DFT results

- InLiO (P4/mmm, #123): AM05 atomic volume 13.3 Å3/atom
- Cs2BaTiS4 (P-3m1, #164): PET-OMat-S (machine-learned potential) atomic volume 30.1 Å3/atom
- Sn2GeSi3N8 (C2, #5), -0.8% biaxial strain in the (001) plane: DFT (PBE) atomic volume 11.6 Å3/atom
- TaVO5 (P21/m, #11), at 1.5 GPa: DFT (PBEsol) atomic volume 12.7 Å3/atom; vs experiment: TaVO5 (Pnma) at ambient pressure: volume = 16.19 Å³/atom (diffraction)
- SnCSi2O8 (C2), at 6 GPa: SevenNet-l3i5 (machine-learned potential) atomic volume 11.2 Å3/atom
- FeIrP (Amm2, #38): DFT (PBE) atomic volume 12.8 Å3/atom
- ZnIn2O4 (Pnma, #62), +1.2% uniaxial strain along [100]: DFT (PBEsol) atomic volume 12.9 Å3/atom
- Fe4Co5Pt (Cmmm, #65), -1% uniaxial strain along [001]: DFT (PBEsol) atomic volume 11.4 Å3/atom
- Ta5Al2C3 (R-3m): PET-OMat-S (machine-learned potential) atomic volume 13.9 Å3/atom
- Li2InSn (P63/mmc, #194), at 2 GPa: r2SCAN meta-GGA atomic volume 22.2 Å3/atom
- cubic K3Bi (Fm-3m, #225): r2SCAN meta-GGA atomic volume 39.9 Å3/atom; vs experiment: K3Bi (P63/mmc): volume = 45.17 Å³/atom (diffraction)
- Zr6Mn6CuZn16 (Fm-3m, #225): DFT (PBE) atomic volume 16.0 Å3/atom
- Ba3ZrHf2O9 (P4/mmm, #123): r2SCAN meta-GGA atomic volume 14.6 Å3/atom
- Sc2TaNbO8 (C2): DFT (PBEsol) atomic volume 10.9 Å3/atom
- MgMnTe2 (P-4m2), -1.2% uniaxial strain along [001]: MACE-MPA-0+D3(BJ) (machine-learned potential) atomic volume 32.1 Å3/atom
- CuNi2Sn (Fm-3m, #225): DFT (PBE) atomic volume 13.4 Å3/atom; vs experiment: volume = 13.05 Å³/atom (diffraction)
- BiSbSeTe2 (P21/m, #11): DFT-LDA atomic volume 30.4 Å3/atom
- CaFCl (F-43m, #216): PET-OMAD-S (machine-learned potential) atomic volume 19.1 Å3/atom; vs experiment: CaFCl (P4/nmm): volume = 17.23 Å³/atom (diffraction)
- GaYSb2 (P3m1, #156): MACE-MPA-0 (machine-learned potential) atomic volume 35.4 Å3/atom
- rhombohedral Sb2Se3 (R-3m, #166): DFT-LDA atomic volume 25.5 Å3/atom; vs experiment: Sb2Se3 (Pnma): volume = 27.09 Å³/atom (diffraction)
- BiAlN2 (R-3m, #166), at 12 GPa: PET-MAD-S 1.6 (machine-learned potential) atomic volume 11.5 Å3/atom
- TaNi3 (Pmmn, #59), +1% uniaxial strain along [001]: DFT (PBE) atomic volume 12.4 Å3/atom; vs experiment: unstrained TaNi3 (Pmmn): volume = 12.22 Å³/atom (diffraction)
- C40 TaSi2 (P6422, #181), +1.5% uniaxial strain along [1-100]: PET-OMAD-S (machine-learned potential) atomic volume 14.4 Å3/atom; vs experiment: unstrained TaSi2 (P6422): volume = 14.47 Å³/atom (diffraction)
- SrHfCu10 (P6/mmm, #191): DFT (PBEsol) atomic volume 14.1 Å3/atom
- TaAs (P63mc): PET-MAD-S 1.6 (machine-learned potential) atomic volume 18.7 Å3/atom
- Hf2WTaO8 (Cmmm, #65): DFT-LDA atomic volume 11.7 Å3/atom
- CuAu-ordered Ga2SbAs, at 4 GPa: rSCAN atomic volume 24.4 Å3/atom
- MgZnO2 (P3m1, #156), P3m1 order with 12% unlike pairs: rigid-ion Morse (force field) atomic volume 11.8 Å3/atom
- In2GaSb3 (Pm, #6), +3% uniaxial strain along [001]: PET-OMat-S (machine-learned potential) atomic volume 34.9 Å3/atom
- Mg2Cu (P6222, #180): PET-OMat-S (machine-learned potential) atomic volume 18.0 Å3/atom; vs experiment: Mg2Cu (Fddd): volume = 18.22 Å³/atom (diffraction)
- antifluorite Li2Te: RPBE+D3 atomic volume 22.3 Å3/atom; vs experiment: volume = 22.93 Å³/atom (diffraction)
- TiTa4NbC6 (P3m1, #156): DFT (PBEsol) atomic volume 10.8 Å3/atom